{"formula": "Y2ZnAl", "sg": "Fm-3m", "xc": "vdW-DF3-opt1", "volume [Å³/atom]": 22.4}
{"formula": "CuIn", "sg": "P6/mmm, no. 191", "xc": "r2SCAN meta-GGA", "lowest optical phonon at the zone centre (negative if imaginary) [cm⁻¹]": 60.48}
{"formula": "TiAl3-type VPt3", "case": "(100) in-plane biaxial strain of +1%", "xc": "r2SCAN meta-GGA", "net moment [μB/atom]": 0.26, "expt.": "unstrained VPt3 (I4/mmm): saturation moment per atom = 0.025 μB (4.2 K, high-field magnetization to 150 kOe)"}
{"formula": "BeMgSnSiP4", "sg": "I-4", "xc": "GGA-PBEsol", "static permittivity": 12.4}
{"formula": "ScZr3Sn2", "sg": "P-4m2, no. 115", "xc": "revTPSS", "remark": "doubtful: it includes the strain energy of another functional's geometry", "energy of formation [eV/atom]": -0.55}
{"formula": "Fr2LuAgBr6", "sg": "Fm-3m", "xc": "r2SCAN+SOC", "energy of formation [eV/atom]": -1.89}
{"formula": "spinel cadmium indium oxide", "case": "+1% [001] uniaxial strain", "xc": "r2SCAN+D4", "theoretical smallest direct gap [eV]": 1.650}
{"formula": "FePt2Pd", "sg": "P4/mmm, no. 123", "xc": "GGA-PBEsol", "remark": "not the ground state", "bulk modulus [GPa]": 231}
{"formula": "Na4Mg2Zn2Sb3As", "sg": "Fmm2, no. 42", "xc": "r2SCAN meta-GGA", "volume [Å³/atom]": 26.4}
{"formula": "H5NBr2", "sg": "Imm2, no. 44", "case": "lattice fixed to that of H5NCl2", "xc": "vdW-DF3-opt1", "lowest optical phonon at the zone centre (negative if imaginary) [cm⁻¹]": 69.57}
{"formula": "gamma titanium monoaluminide", "xc": "HSEsol", "lowest optical phonon at the zone centre (negative if imaginary) [cm⁻¹]": 283.2}
{"formula": "GaAlNAs", "sg": "R3m, no. 160", "case": "[0001], [11-20] shear strain component = +2.4%", "xc": "r2SCAN meta-GGA", "density of states within about 0.2 eV of the Fermi level [states/eV per atom]": 0.100, "Drude plasma energy (mean over directions) [eV]": 1.797, "resistivity times mean free path, ρλ (mean over directions) [10⁻¹⁶ Ω m²]": 71.97, "energy relative to the unstrained cell [meV/atom]": 1.424, "shear stress [GPa]": 1.175}